{"formula": "scrutinyite-type SnO2", "case": "[001] axis strained uniaxially by -1.2%", "xc": "DFT (PBEsol)", "theoretical smallest valence-to-conduction band gap at the same k-point [eV]": 1.255, "expt.": "SnO2 (Pbcn): band gap = 3.74 eV (film, optical transmission)"}
{"formula": "ordered In0.5Al0.5S", "sg": "Cm", "xc": "HSE06 hybrid DFT", "theoretical smallest valence-to-conduction band gap at the same k-point [eV]": 1.827}